DFT-HSE06 gives orthorhombic SnZnBeGeP4 in No. 39 a formation energy of -0.22 eV per atom.
vdW-DF-cx predicts that tetragonal Al3Co2Mn in No. 123 (remark: doubtful: it includes the strain energy of another functional's geometry) has a formation energy of -0.49 eV per atom.
PET-OMat-S+D3(BJ) (machine-learned potential) gives wurtzite-derived Mg2SbN3 a formation energy of -0.53 eV per atom.
optB86b-vdW predicts that In2SbAl2P5 in I-4m2 (remark: doubtful: it includes the strain energy of another functional's geometry) has a formation energy of -0.17 eV per atom.
SCAN+rVV10 predicts that K2Ag in P6/mmm (remark: doubtful: it includes the strain energy of another functional's geometry) has a formation energy of 0.23 eV per atom.
DFT-HSE06 gives monoclinic In2Ga2P3As in No. 9 a formation energy of -0.38 eV per atom.
DFT-PBEsol predicts that rhombohedral Sn2Cd3S3Te2 in No. 160 has a formation energy of -0.38 eV per atom.
DFT-PBEsol predicts that CaMg2As2O8 in R-3 has a formation energy of -2.06 eV per atom.
r2SCAN+rVV10 predicts that Hf4Pt3Pd in Pm has a formation energy of -1.09 eV per atom.
MACE-MPA-0 (machine-learned potential) predicts that monoclinic UCs2O2I4 in No. 12 has a formation energy of -1.98 eV per atom.
r2SCAN+D3(BJ) gives hexagonal V3Se4Te2 in No. 187 a formation energy of -0.65 eV per atom.
DFT (LDA) predicts that orthorhombic ZrAu2K2Te4 in No. 21 (remark: doubtful: it includes the strain energy of another functional's geometry) has a formation energy of -0.62 eV per atom.
HSE06+D3(BJ) predicts that 1T-Sc2CCl2 in No. 164 (remark: doubtful: it includes the strain energy of another functional's geometry) has a formation energy of -1.84 eV per atom.
WC predicts that tetragonal FeMnSi4 in No. 123 (remark: doubtful: it includes the strain energy of another functional's geometry) has a formation energy of -0.42 eV per atom.
DFT-r2SCAN predicts that monoclinic VCrCa2O6 in No. 12 has a formation energy of -2.93 eV per atom.
DFT-r2SCAN predicts that tetragonal Ni4ZrHf2Sb4 in No. 121 has a formation energy of -0.69 eV per atom.
When CuPd (Pm-3m) is measured, the formation enthalpy is -25.3 kJ/mol, or -0.131 eV/atom. SevenNet-l3i5 (machine-learned potential) gives B2 CuPd in No. 221 a formation energy of -0.13 eV per atom.
GAM predicts that orthorhombic GaAgPd4 in No. 65 has a formation energy of -0.38 eV per atom.
SCAN gives rhombohedral SnZrNi2O6 in No. 146 (spin-polarized, FM) (remark: doubtful: it includes the strain energy of another functional's geometry) a formation energy of -2.21 eV per atom.
DFT-PBEsol gives tetragonal Ni9FeTi2 in No. 123 a formation energy of -0.35 eV per atom.
MACE-MPA-0 (machine-learned potential) predicts that orthorhombic LaBaNSe in No. 29 has a formation energy of -1.61 eV per atom.
DFT-r2SCAN gives orthorhombic TaGe2 in No. 62 a formation energy of -0.15 eV per atom.
DFT-PBEsol predicts that monoclinic MnZr2Si2 in No. 12 has a formation energy of -0.85 eV per atom.
DFT-r2SCAN predicts that orthorhombic AgIrHf in No. 63 has a formation energy of -0.51 eV per atom.